First-principles data

Crystal  Symmetry  System  Functional  Remark  Result  measured
Ag1 F6 Na1  R-3  under uniaxial strain of +2% in the [1-100] direction  SevenNet-l3i5 (machine-learned potential)  -  energy difference ΔE with respect to the unstrained lattice 0.111 meV/atom; uniaxial normal stress (compression negative) 0.140 GPa  -
Al1 Co1 Mn1 Pt1  F-43m  -  GGA-PBEsol  without LO-TO splitting  highest Γ-point phonon frequency 308 cm^-1  -
Ba3 O9 Y4  R3  -  GGA-PBEsol  -  formation energy from the elements -3.31 eV per atom  -
IrGe  P213  -  HISS  -  DOS near E_F (about ±0.2 eV) 0.102 states/eV per atom  -
wurtzite ZnTe  -  under uniaxial strain of +0.75% in the [11-20] direction  GGA-PBEsol  without LO-TO splitting  highest Γ-point phonon frequency 183 cm^-1  unstrained ZnTe (zinc blende, F-43m): highest zone-centre phonon 177 cm⁻¹ (single crystal, 300 K, off-resonance Raman)
LaInSi2  P-3m1  -1.5% biaxial strain in the (11-20) plane  GGA-PBEsol  -  mean atomic volume 22.5 Å³ per atom  -
gamma-InSe  R3m  +2.4% biaxial strain in the (0001) plane  r²SCAN+D3(BJ)  -  strain component in the direction normal to (0001) -1.879 %  -
Bi1 Cl6 Cs2 Li1  Fm-3m  -  GGA-PBEsol  without LO-TO splitting  highest Γ-point phonon frequency 273 cm^-1  -
Al1 Mg1 Ni2  P6₃/mmc  -  PBEsol+DMFT  -  largest persistent d-electron local moment in the paramagnet 0.052 Bohr magnetons; largest unscreened (instantaneous) d-shell local moment 0.916 Bohr magnetons; effective mass enhancement 1.202  -
cubic inverse perovskite Sr₃SiO  -  -  SevenNet-l3i5 (machine-learned potential)  -  bulk elastic modulus 42 GPa  -
CrB-type VB  Cmcm  -  RPA@r²SCAN  -  formation energy from the elements -0.84 eV per atom  formation enthalpy -138.49 kJ/mol (298 K)
ordered Sn₀.₅Ge₀.₅O₂  P2/c  -  HSE  -  calculated band-gap energy 3.55 eV  -
Ga2 Ge1 Li1  P4/mmm  -  GGA-PBEsol  without LO-TO splitting  highest Γ-point phonon frequency 301 cm^-1  -
Cu1 In1 Sn1  F-43m  -  r²SCAN  -  formation energy from the elements -0.01 eV per atom  -
Ge1 O4 Zr1  I4₁md  in the ZrPbO₄ lattice  MACE-MPA-0 (machine-learned potential)  without LO-TO splitting  highest Γ-point phonon frequency 593 cm^-1  unstrained Ge1 O4 Zr1 (I41/a): highest zone-centre phonon 802 cm⁻¹ (powder, Raman spectroscopy)
Fe6 Ga2 In1 Ti3  Immm  -  PET-OMat-S (machine-learned potential)  -  bulk elastic modulus 150 GPa  -
B1 C1 Ti2  Amm2  -  GGA-PBEsol  -  DOS near E_F (about ±0.2 eV) 0.377 states/eV per atom; ⟨v_F⟩ 4.152 10⁵ m/s; isotropic shear modulus μ (Hill approximation) 214.7 GPa; Young's modulus E in the Hill approximation 500.9 GPa; Poisson's ratio (Voigt–Reuss–Hill average) 0.167; polycrystalline longitudinal sound velocity 10.25 km/s  -
C3 Hf1 Mo1 V1  P-3m1  -  r²SCAN  -  formation energy from the elements -0.52 eV per atom  -
Ge1 Ru4 Si3 Sr2  Amm2  -  GGA-PBEsol  -  lowest optical-branch frequency at the BZ center (negative for an imaginary mode) 114.9 cm^-1  -
Cu2SnTe3  Imm2  +0.8% biaxial strain in the (001) plane  HSE12s  doubtful  calculated min. direct gap 0.383 eV  -
Mo1 O3 Sr1  C2/m  -  PBEsol+DMFT  -  largest persistent d-electron local moment in the paramagnet 0.511 Bohr magnetons; largest unscreened (instantaneous) d-shell local moment 1.767 Bohr magnetons; effective mass enhancement 1.526  -
Cu6 Pd1 Rh1  P4/mmm  -  LDA  doubtful  DOS near E_F (about ±0.2 eV) 0.697 states/eV per atom  -
Ga2Al2N3P  P3m1  +0.8% uniaxial strain along [1-100]  GGA-PBEsol  -  DOS near E_F (about ±0.2 eV) 0.079 states/eV per atom; energy difference ΔE with respect to the unstrained lattice 0.438 meV/atom; uniaxial normal stress (compression negative) 1.538 GPa  -
Au2 Mg1 O4 Si1  C2/m  -  GGA-PBEsol  -  calculated band-gap energy 0.20 eV  -